DFT results

According to r2SCAN meta-GGA, CsCdBr3 (space group No. 221) (on the lattice of CsPbBr3) has a bulk modulus K of 9 GPa.

At the DFT (PBE) level, Ba-I shows a bulk modulus K of 9 GPa. Measurements on it find a bulk modulus of 10.3 GPa (300 K).

At the MACE-MPA-0 (machine-learned potential) level, InScO3 (space group No. 12) shows a bulk modulus K of 143 GPa.

At the PET-OMAD-S (machine-learned potential) level, NbMoN2 (space group No. 164) shows a bulk modulus K of 329 GPa.

According to DFT (PBEsol), K2SeBr6 (space group No. 225) has a bulk modulus K of 15 GPa. In the lab, it shows a bulk modulus of 16.7 GPa (Brillouin scattering / ultrasonics).

According to SevenNet-l3i5 (machine-learned potential), FeNi3B3 (space group No. 9) has a bulk modulus K of 220 GPa.

According to SevenNet-0 (machine-learned potential), ordered PdSi0.5Ge0.5 (space group No. 26) has a bulk modulus K of 123 GPa.

According to DFT (PBEsol), cinnabar-type HgSe (space group P3221) has a bulk modulus K of 32 GPa. Measurements on HgSe (F-43m) find a bulk modulus of 53.8 GPa.

At the PET-OMat-S (machine-learned potential) level, rock-salt PbTe (space group Fm-3m) shows a bulk modulus K of 37 GPa. In the lab, PbTe (Fm-3m) shows a bulk modulus of 41.1 GPa (303 K).

At the PET-OMat-S (machine-learned potential) level, TiSn3S8 (space group R-3m) shows a bulk modulus K of 38 GPa.

According to DFT (PBEsol), B1 MgSe has a bulk modulus K of 65 GPa. Experiment gives it a bulk modulus of 62.8 GPa (powder, energy-dispersive X-ray diffraction under pressure).

At the DFT (PBE) level, ScCu2GaO4 (space group No. 164) shows a bulk modulus K of 140 GPa.

According to DFT (PBE), MgGeN2 (space group No. 156) has a bulk modulus K of 128 GPa.

According to EAM (force field), AuNi3 (space group No. 166) has a bulk modulus K of 131 GPa.

At the PET-OMat-S (machine-learned potential) level, ordered Cd0.75Hg0.25S0.5Se0.5 (space group No. 25) shows a bulk modulus K of 48 GPa.

At the MACE-MPA-0 (machine-learned potential) level, TiSiC2 (space group No. 160) shows a bulk modulus K of 158 GPa.